HISS gives Ag5 Sr1 (F-43m, cubic) (under 0.5 GPa pressure) a volume of 21.4 Å³/atom. In the lab, Ag5 Sr1 (P6/mmm) at ambient pressure shows a volume of 21.47 Å³/atom (diffraction). HSE gives AlB2 (P6/mmm) a volume of 8.5 Å³/atom. GGA-PBEsol gives Ag2 Ba1 Mg1 (R-3m, rhombohedral) a volume of 27.4 Å³/atom. MACE-MPA-0 (machine-learned potential) gives ScSbO4 (I41/a) a volume of 11.5 Å³/atom. GGA-PBEsol gives ordered PbSe0.25Te0.75 (Pmmm, orthorhombic) a volume of 32.2 Å³/atom. PET-OMat-S+D3(BJ) (machine-learned potential) gives marcasite-type RuAs2 (Pnnm) (+3% uniaxial strain along [001]) a volume of 17.0 Å³/atom. When unstrained RuAs2 (Pnnm) is measured, the volume is 16.61 Å³/atom (diffraction). HSE predicts that Mo3 N1 (P-6m2, hexagonal) has a volume of 12.9 Å³/atom. r²SCAN gives Si2N2O (Cmc21) (-1% uniaxial strain along [001]) a volume of 11.8 Å³/atom. In the lab, unstrained Si2N2O (Cmc21) shows a volume of 11.82 Å³/atom (diffraction). SCC-DFTB (tight binding) gives elemental silicon-III (under 1.5 GPa pressure) a volume of 18.2 Å³/atom. When Si (Ia-3) at ambient pressure is measured, the volume is 18.26 Å³/atom (diffraction). GGA-PBEsol predicts that Cd1 F6 In1 W1 (P312, trigonal) (remark: doubtful: two programs disagree under PBEsol) has a volume of 20.8 Å³/atom. GGA-PBEsol gives ZrSiO4 (P63mc) a volume of 23.3 Å³/atom. In the lab, ZrSiO4 (I41/amd) shows a volume of 10.86 Å³/atom (diffraction). Hartree-Fock gives Bi1 K1 Li2 (Pmmn, orthorhombic) a volume of 32.0 Å³/atom. Tersoff (force field) gives beryllium monoxide (P42/mnm, tetragonal) (-2% uniaxial deformation along [110]) a volume of 7.9 Å³/atom. Experimentally, unstrained BeO (P42/mnm) has a volume of 6.97 Å³/atom (diffraction). r²SCAN gives chalcopyrite silver thioaluminate (I-42d, tetragonal) (biaxial ε_∥ = +1.2%, (110) plane) a volume of 21.4 Å³/atom. Experiment gives unstrained AgAlS2 (I-42d) a volume of 20.80 Å³/atom (diffraction). mBEEF predicts that Cd1 O6 Sr2 Te1 (Fm-3m, cubic) has a volume of 14.1 Å³/atom. GGA-PBEsol predicts that K1 Li1 Te1 (P-6m2, hexagonal) has a volume of 30.8 Å³/atom. Experiment gives K1 Li1 Te1 (P4/nmm) a volume of 30.12 Å³/atom (diffraction). LDA gives Au1 Sb1 Sr2 (P4/mmm, tetragonal) a volume of 28.2 Å³/atom. MACE-MPA-0 (machine-learned potential) predicts that C4 Fe4 La1 Y3 (I4mm, tetragonal) has a volume of 14.7 Å³/atom. MACE-MPA-0 (machine-learned potential) predicts that BeZn2CdSeTe3 (Pm) (at 8 GPa) has a volume of 24.7 Å³/atom. HSE06+D3(BJ) gives HfZrTiSe6 (P3m1) a volume of 22.6 Å³/atom. SevenNet-l3i5 (machine-learned potential) predicts that Al1 Ga3 In1 P5 (R3m, rhombohedral) has a volume of 21.8 Å³/atom. r²SCAN predicts that Cu1 Ge2 Pd1 Sr1 (I-4m2, tetragonal) has a volume of 19.2 Å³/atom. HSE predicts that Al1 As1 In4 P4 (Imm2, orthorhombic) has a volume of 25.1 Å³/atom. r²SCAN gives Ba1 Ca1 Cl2 Si1 Sr1 (Imm2, orthorhombic) a volume of 32.2 Å³/atom. LDA gives cotunnite-type plumbous bromide (Pnma, orthorhombic) a volume of 28.2 Å³/atom. Experiment gives it a volume of 30.32 Å³/atom (diffraction). r²SCAN predicts that As3 Cd2 K1 Mg2 (R-3m, rhombohedral) has a volume of 25.7 Å³/atom. SOGGA gives OsPdAs (F-43m) a volume of 15.6 Å³/atom. LDA predicts that H2 Rb2 S1 (C2/c, monoclinic) has a volume of 21.1 Å³/atom. PET-MAD-S 1.6 (machine-learned potential) predicts that Bi1 Ge2 Sb1 Te5 (Cm, monoclinic) has a volume of 32.7 Å³/atom. HSE gives Cu1 Sr1 (R-3m, rhombohedral) a volume of 32.3 Å³/atom. GGA-PBEsol predicts that Ag1 Ni1 Sc2 (P4/mmm, tetragonal) has a volume of 17.3 Å³/atom. LDA predicts that Cu2 Ir1 (C2/m, monoclinic) has a volume of 12.1 Å³/atom.